Calculated properties

DFT-HSE06 run on rhombohedral Mn₂O₈Sr₃ (space group R3̄m), on the lattice of Ba3Mn2O8 finished: maximum atom-resolved spin moment = 1.829 Bohr magnetons
optB88-vdW run on orthorhombic ordered Si₀.₅Ge₀.₅ (space group Pmm2) finished: K_0 = 72 GPa
DFT-r2SCAN run on L12 Pt₃Sc (space group Pm3̄m) finished: V/N = 15.8 Å^3/atom; vs experiment: volume = 15.45 Å³/atom (diffraction)
DFT-r2SCAN run on orthorhombic ordered InTe₀.₅S₀.₅ (space group Fmmm), +1% biaxial strain in the (001) plane, other dimensions held finished: E_strain = 1.121 meV atom⁻¹, mean in-plane stress (negative in compression) = 0.641 GPa
PET-OMat-S (machine-learned potential) run on rock-salt SnSb (space group Fm-3m) finished: longitudinal sound speed in the polycrystalline material = 3.483 km s⁻¹, aggregate shear-wave velocity V_S = 1.932 km s⁻¹, Debye temperature from elastic wave velocities = 207.4 K; vs experiment: SnSb (rhombohedral, incommensurately modulated superlattice, R-3m): Debye temperature = 208 K (calorimetric, specific heat)
DFT-PBEsol run on Pt2GeSi (space group Pmn21), +1% biaxial strain in the (010) plane finished: DOS within ~0.2 eV of E_F = 0.254 states/eV per atom
DFT-PBEsol run on monoclinic LaO₉Ta₃ (space group C2/m), +2% uniaxial strain along [010] finished: lattice constant a = 16.49 Å, cell parameter along the b axis = 5.652 Å, length of lattice vector c = 9.621 Å, density ρ = 7.457 g/cm^3, average nearest-neighbor distance ⟨d_NN⟩ = 2.006 Å, shortest center-to-vertex distance in the O coordination polyhedron = 1.899 Å
rev-vdW-DF2 run on monoclinic ordered W₀.₂₅Mo₀.₇₅O₃ (space group Pm), +1.5% biaxial strain in the (001) plane, other dimensions held finished: CBM effective mass = 1.08 m₀
GFN1-xTB (tight binding) run on In2PAs (space group P3m1) finished: lowest ω_opt(Γ) (< 0 if imaginary) = 21.23 cm⁻¹
PBE+D3(BJ) run on trigonal MoS₈Ta₂W (space group P3m1), -1% biaxial strain in the (0001) plane finished: lattice strain Δd/d_0 of the (0001) planes = 0.240 %
PBE+D3(BJ) run on W2MoReS8 (space group Pmm2) finished: lattice constant a = 3.144 Å, cell parameter along the b axis = 12.07 Å, length of lattice vector c = 5.453 Å, density ρ = 7.272 g/cm^3, average nearest-neighbor distance ⟨d_NN⟩ = 2.396 Å, shortest center-to-vertex distance in the S coordination polyhedron = 2.375 Å
DFT-PBEsol run on tetragonal S₂SeSn₃ (space group I4/mmm), on the lattice of Pb3S2Se finished: average nearest-neighbor distance ⟨d_NN⟩ = 2.914 Å, average of the 6 shortest interatomic distances from the Sn site = 2.982 Å
DFT-PBEsol run on tetragonal Cr₂FeNRu (space group P4/mmm), +2% biaxial strain in the (110) plane finished: lattice strain Δd/d_0 of the (110) planes = -1.338 %
DFT-PBE run on HgV2P4O14 (space group P-1), -2% biaxial strain in the (010) plane finished: magnetic moment per atom = 0.11 Bohr magnetons per atom
DFT (LDA) run on trigonal S₂Se₂SnZr (space group P3m1), +1% uniaxial strain along [1-100] finished: V/N = 22.8 Å^3/atom
DFT (LDA) run on tetragonal I₂O₂SrZr (space group P4mm) finished: theoretical VBM–CBM gap = 1.02 eV
DFT-PBEsol run on orthorhombic MgO₄SiZn (space group Imma), +1.6% biaxial strain in the (001) plane finished: V/N = 10.0 Å^3/atom
HSE06@PBE run on BiSb3Se3Te3, sheet, -1.2% biaxial strain in its plane (remark: doubtful) finished: E_vac − E_VBM = 4.89 eV
WC run on trigonal Hf₂N₆Nb₃Zr (space group P3m1), +2% biaxial strain in the (0001) plane, other dimensions held finished: DOS within ~0.4 eV of E_F = 0.395 states/eV per atom
DFT-PBE run on trigonal Cu₂InO₄Sc (space group P3̄m1) (remark: doubtful) finished: direction-averaged hole mass m_h (harmonic mean) = 2.847 m₀
DFT-PBEsol run on rhombohedral MgO₃Pb (space group R3c) finished: lowest ω_opt(Γ) (< 0 if imaginary) = 129.1 cm⁻¹
DFT-PBE run on M'-type O₄TaY, +1.6% uniaxial strain along [100] (remark: doubtful) finished: CBM effective mass = 1.81 m₀
CHGNet 0.3.0 (machine-learned potential) run on Ag5Zn8 (space group I-43m), -1.5% uniaxial strain along [111] finished: E_strain = 0.536 meV atom⁻¹, stress along the uniaxial loading direction (positive for tension) = -0.728 GPa
DFT-r2SCAN run on tetragonal ordered Sn₀.₂Si₀.₈C (space group I4̄m2), +5.4% shear strain between [100] and [001] finished: lowest ω_opt(Γ) (< 0 if imaginary) = 144.7 cm⁻¹, orientationally averaged electronic relative permittivity ε_r,∞ = 7.108, orientationally averaged refractive index in the long-wavelength limit = 2.666
WC run on Sb₂SeTe₂, two-dimensional crystal, +1.5% uniaxial strain along a shortest lattice vector finished: theoretical VBM–CBM gap = 0.66 eV
MACE-MPA-0 (machine-learned potential) run on tetragonal ordered Sn₀.₂₅Si₀.₇₅ (space group P4̄m2), on the lattice of GeSi3 (remark: without LO-TO splitting) finished: top zone-centre optical mode = 514 cm⁻¹
MACE-MPA-0 (machine-learned potential) run on Li2PbMoSe4 (space group Pmm2), at 2 GPa finished: V/N = 21.8 Å^3/atom
PET-OMAD-S+D3(BJ) (machine-learned potential) run on demicheleite-(Br) (BiBrS), +1.2% uniaxial strain along [001] finished: V/N = 25.0 Å^3/atom; vs experiment: unstrained BiBrS (Pnma): volume = 26.00 Å³/atom (diffraction)
RPBE run on cubic ordered Si₀.₃₇₅Ge₀.₆₂₅ (space group P4̄3m) finished: V/N = 23.0 Å^3/atom
DFT-PBEsol run on monoclinic GeN₈Si₄Ti (space group Pm) finished: theoretical lowest direct bandgap = 2.222 eV
PET-OMat-S (machine-learned potential) run on monoclinic HfNiSi₄Ti₂ (space group Pm) (remark: without LO-TO splitting) finished: top zone-centre optical mode = 454 cm⁻¹
RPBE run on orthorhombic HfNTi (space group Pmn2₁) (remark: doubtful: it includes the strain energy of another functional's geometry) finished: ΔH_f = -1.11 eV atom⁻¹